[r2SCAN+D3(BJ)-ATM] ZnMg3S3Se (space group R3m): mean high-frequency relative permittivity = 4.288, direction-averaged n(0) = 2.071, birefringence Δn (ne − no) = -0.027
[r2SCAN meta-GGA] tetragonal barium tungstate: mean high-frequency relative permittivity = 3.267, direction-averaged n(0) = 1.808, birefringence Δn (ne − no) = -0.001; vs observed: refractive index 1.84
[r2SCAN meta-GGA] Ba2Ag5BiSe2S4 (space group No. 12): mean high-frequency relative permittivity = 8.081, direction-averaged n(0) = 2.843
[r2SCAN meta-GGA] Cs2NaAlBr6 (space group Fm-3m): mean high-frequency relative permittivity = 3.043, direction-averaged n(0) = 1.745, birefringence Δn (ne − no) = 0.000